DFT results

Formula, Symmetry, System, lab value, Method, Remark, Result
orthorhombic LiInOTe, Pmm2, biaxially strained by -1.5% in the (001) plane, -, DFT (PBE), -, "density of states within about 0.2 eV of the Fermi level 0.271 states/eV per atom; mean Fermi velocity 4.712 10⁵ m/s; energy relative to the unstrained cell 1.542 meV/atom; mean in-plane stress, positive in tension -0.683 GPa"
monoclinic ordered In0.5Ga0.25Al0.25N, Pm, -, -, HSE06 hybrid DFT, -, theoretical smallest direct gap 1.902 eV
cubic Ge5C3, P-43m, -, -, DFT-LDA, -, bulk modulus 146 GPa
rhombohedral ScBN2, R3m, cell parameters taken from InBN2, -, DFT (PBE), -, lowest optical phonon at the zone centre (negative if imaginary) -119.9 cm⁻¹
CoNi4Si10, I4/m, +2% biaxial strain in the (001) plane, -, DFT (PBEsol), -, volume 13.0 Å³/atom
rutile tin dioxide, P42/mnm, biaxially strained by -3% in the (001) plane, "unstrained SnO2 (rutile, P42/mnm): highest zone-centre phonon = 779.5 cm⁻¹ (powder, 80 K, Raman spectroscopy)", DFT (PBE), without LO-TO splitting, highest zone-center phonon frequency 757 cm-1
Cd4SeTe3, R3m, "+3% biaxial strain in the (10-10) plane, other dimensions held", -, bond-order (force field), -, "energy relative to the unstrained cell 15.75 meV/atom; mean in-plane stress, positive in tension 2.451 GPa"
monoclinic AgCuF4, P21/c, under +3.6% shear between [001] and [010], -, r²SCAN+rVV10, -, theoretical band gap 0.00 eV
orthorhombic MnFe2Ni3, Pmmm, biaxially strained by -3.6% in the (100) plane, -, DFT (PBEsol), -, "density of states within about 0.2 eV of the Fermi level 1.090 states/eV per atom; spin polarisation near the Fermi level 22.43 %; largest spin moment on one atom 2.315 μB; mean in-plane stress, positive in tension -17.85 GPa"
trigonal AlGa2P3, P3m1, -, -, GFN1-xTB (tight binding), -, shear modulus (Hill average) 38.07 GPa; Young's modulus (Hill average) 96.51 GPa; elastic constant C11 127.1 GPa; elastic constant C12 44.35 GPa; elastic constant C13 36.74 GPa; elastic constant C33 133.1 GPa
trigonal MoSeTe, P-3m1, "+3% biaxial strain in (0001), no Poisson relaxation", -, r²SCAN+rVV10, -, theoretical band gap 0.41 eV
orthorhombic ordered Ba0.5Sr0.5HfO3, Pmm2, biaxially strained by +2% in the (100) plane, -, PBE+rVV10L, doubtful, hole mass (harmonic mean over directions) 1.440 m_e
rhombohedral Zr3CN, R3c, -, -, DFT (PBEsol), -, lattice constant a 5.656 Å; lattice constant c 15.80 Å; density 6.820 g/cm³; mean distance to the nearest neighbour 2.264 Å; shortest distance from Zr to its first shell of neighbours 2.259 Å; longest distance from Zr to its first shell of neighbours 2.314 Å
novgorodovaite (CaCH2O3Cl), -, -, -, DFT (PBEsol), doubtful, hole mass (harmonic mean over directions) 2.774 m_e
monoclinic Cu2PbO2, C2/c, under +4.5% shear between [100] and [010], -, DFT-LDA, -, energy relative to the unstrained cell 1.412 meV/atom; shear stress 0.727 GPa
orthorhombic Ca4Mn6WO16, Fmm2, -, -, PBE+U, -, net magnetic moment 0.00 μB/atom
trigonal In2AlSbAs2, P3m1, biaxially strained by +1.6% in the (0001) plane, -, DFT (PBEsol), -, volume 29.0 Å³/atom
tetragonal LiSbZr2O6, P4/mmm, -, -, SevenNet-0 (machine-learned potential), -, volume 14.0 Å³/atom
tetragonal LaLuAl2O6, P4/nbm, cell parameters taken from LaBiAl2O6, -, r2SCAN meta-GGA, doubtful, hole mass (harmonic mean over directions) 1.204 m_e
Pt2Ir2SiGe3, Pm, -, -, DFT (PBEsol), -, formation energy -0.54 eV/atom
Zr4S7Se, R3m, -, -, PET-MAD-S 1.6 (machine-learned potential), -, volume 24.3 Å³/atom
hexagonal BaTiTe3, P63/mmc, -, -, HSE03, -, theoretical band gap 0.00 eV
hexagonal Zr3Si3N8, P-6, biaxially strained by -0.8% in the (0001) plane, -, HSE06@PBE, -, theoretical smallest direct gap 3.320 eV
rhombohedral ordered Cd0.5Zn0.5Se, R3m, -, -, DFT (PBEsol), -, lattice constant a 4.132 Å; lattice constant c 20.45 Å; density 5.532 g/cm³; mean distance to the nearest neighbour 2.490 Å
PbTiBr6, P312, -, -, r²SCAN+D3(BJ), -, formation energy -1.42 eV/atom
orthorhombic NbTi3O8, Pmm2, "+4.5% biaxial strain in (100), no Poisson relaxation", -, r2SCAN meta-GGA, -, theoretical band gap 0.00 eV
Cd10SSe9, Cm, +4.5% shear strain between [010] and [100], -, r2SCAN meta-GGA, -, mean electron effective mass 0.10 m_e
Cu2In2S3Se, C2, +0.5% uniaxial strain along [010], -, PET-OMAD-S+D3(BJ) (machine-learned potential), -, lowest optical phonon at the zone centre (negative if imaginary) 57.41 cm⁻¹
GaTe (gallium telluride), -, "nanosheet, under an in-plane biaxial strain of -1%", -, HSE06@PBE, -, ionization energy 5.69 eV
trigonal ordered In0.75Ga0.25Te0.25Se0.75, P3m1, [0001] axis strained uniaxially by +2%, -, PBE+D3(BJ), -, mean electron effective mass 0.08 m_e
cubic NaBaHfBiO6, F-43m, [110] axis strained uniaxially by -2.25%, -, CHGNet 0.3.0 (machine-learned potential), -, volume 14.8 Å³/atom
BiTaS2Se2, -, nanosheet, -, DFT (PBEsol), doubtful, density of states within about 0.2 eV of the Fermi level 0.204 states/eV per atom